Simulation summary

Compound	Space group	System	Theory	Remark	Result	expt.
K2Hg3Ge2S8	C2	-	HSE06@PBE	-	computed band gap 2.4 eV	band gap = 2.7 eV (monoclinic)
CaMn2As2O10	Fddd	-	PBE+U	-	V/N 12 Å^3/atom	-
Zr4Al2CN	P-3m1	-4.5% uniaxial strain along [11-20]	PW91	-	computed band gap 0.0 eV	-
Li2TaNbO6	R-3	-	GGA-PBEsol	-	hole effective mass (harmonic mean over directions) 1.843 m_0	-
chalcopyrite beryllium silicon nitride	-	-0.8% uniaxial strain along [001]	GGA-PBE	-	hole effective mass (harmonic mean over directions) 0.776 m_0	-
Co2Ni3Si10	C2/m	+1% biaxial strain in the (001) plane	DFT-LDA	-	electronic density of states near the Fermi level (within about 0.4 eV) 0.197 states/eV per atom	-
CdZnTe2	P-4m2	+2.4% biaxial strain in the (110) plane	PBE+D3(BJ)	-	hole effective mass (harmonic mean over directions) 0.149 m_0; E(ε) − E(0) 4.861 meV atom⁻¹; mean in-plane stress σ∥ (positive = tensile) 1.036 GPa	-
Cu2ScAlO4	P-3m1	on the lattice of Cu2GaAlO4	GW (G₀W₀@PBE)	-	computed direct gap Eg,dir 3.204 eV	-
BiSb3Se3Te3	R3m	-1.5% biaxial strain in the (001) plane	HSEsol	-	computed band gap 0.3 eV	-
MgZn2Se3	Imm2	-	WC	-	hole effective mass (harmonic mean over directions) 0.310 m_0	-
WFeCo3Cu3	P-4m2	-	MACE-MPA-0 (machine-learned potential)	-	stiffness matrix element C44 113.2 GPa	-
TiMo6	Fmmm	-	EAM (force field)	without LO-TO splitting	highest optical phonon frequency at Γ 287 cm^-1	-
β-silicon nitride	P6_3/m	at 4 GPa, started as P63	rSCAN	doubtful: it includes the strain energy of another functional's geometry	ΔH relative to I-43d -79.16 meV atom⁻¹	-
lanthanum lutetium oxide (LaLuO3)	P3m1	-	HSE03	-	computed direct gap Eg,dir 5.691 eV	LaLuO3 (perovskite, Pnma): optical gap = 5.6 eV
α-molybdenum ditelluride	-	at 1 GPa	DFT-LDA	-	computed direct gap Eg,dir 0.918 eV	MoTe2 (P63/mmc): smallest direct gap = 1.06 eV (roughly, as the A exciton's energy, at an unstated temperature, by spectroscopic ellipsometry, on exfoliated multilayer flakes)
Y3Sc2InN6	Pm	+1.8% shear strain between [100] and [010]	GGA-PBEsol	-	electron band mass 0.24 m_0	-
Fe5Co4Pt2Ni3	P4mm	+1.5% uniaxial strain along [001]	GGA-PBE	-	magnetic moment per atom 1.7 Bohr magnetons per atom	-
In2AlSb3	P3m1	-	r²SCAN	without LO-TO splitting	highest optical phonon frequency at Γ 311 cm^-1	-
LuCu5	F-43m	+2% biaxial strain in the (001) plane	GGA-PBEsol	-	electronic density of states near the Fermi level (within about 0.2 eV) 0.525 states/eV per atom; E(ε) − E(0) 4.334 meV atom⁻¹; mean in-plane stress σ∥ (positive = tensile) 2.861 GPa	-
SrCaZr2O6	P4/mmm	-	GGA-PBE	-	computed direct gap Eg,dir 3.640 eV	-
LuBiAl2O6	R32	-	SevenNet-0 (machine-learned potential)	without LO-TO splitting	highest optical phonon frequency at Γ 730 cm^-1	-
WMo3	Cmmm	-3% uniaxial strain along [010]	PET-OMAD-S (machine-learned potential)	-	lowest Γ-point phonon frequency excluding acoustic modes (imaginary reported as negative) 95.31 cm^-1	-
TiMoAl4	P2/c	-	BLYP	-	V/N 17 Å^3/atom	-
LaRu3Si2	P6/mmm	started as P63/m	DFT-LDA	-	electronic density of states near the Fermi level (within about 0.4 eV) 0.849 states/eV per atom	-
BaSrZr2O6	Pmm2	-	vdW-DF-cx	doubtful	computed direct gap Eg,dir 3.447 eV	-
MoNi2Al	Fm-3m	-	EAM (force field)	-	lowest Γ-point phonon frequency excluding acoustic modes (imaginary reported as negative) 169.1 cm^-1	-
γ′-Fe4C	-	-	LAK	-	electronic density of states near the Fermi level (within about 0.2 eV) 0.610 states/eV per atom; spin polarisation in the vicinity of the Fermi level -64.04 %; maximum spin magnetic moment on a single atom 3.135 μ_B	-
Pd5Co3Ni2	Cmmm	on the lattice of Fe5Co3Ni2	revPBE	-	total DOS at the Fermi energy 1.245 states/eV per atom; spin polarisation in the vicinity of the Fermi level -74.01 %; maximum spin magnetic moment on a single atom 1.926 μ_B	-
L12 TaIr3	Pm-3m	-	optB88-vdW	-	compression modulus 324 GPa	-
Ga3O4	Fd-3m	+1.6% uniaxial strain along [001]	DFT-LDA	-	electronic density of states near the Fermi level (within about 0.4 eV) 0.207 states/eV per atom	-
WMoN2	P63/mmc	-0.75% uniaxial strain along [0001]	GGA-PBEsol	-	mean transverse normal strain 0.201 %	-
Al5InGa2Sb2As6	Pm	-	GGA-PBEsol	-	hole effective mass (harmonic mean over directions) 0.289 m_0	-